DFT results

| Formula | Space group | Method | Result | measured |
|---|---|---|---|---|
| CrTi2O5 | Cmmm | r2SCAN+U | volume 12.7 Å^3/atom | CrTi2O5 (C2/c): volume 10.37 Å³/atom (diffraction) |
| CoCl | F$\bar{4}$3m | r2SCAN+rVV10 | ρ 4.18 g/cm3; cohesive energy (E$_{coh}$) 3.34 eV atom⁻¹ | - |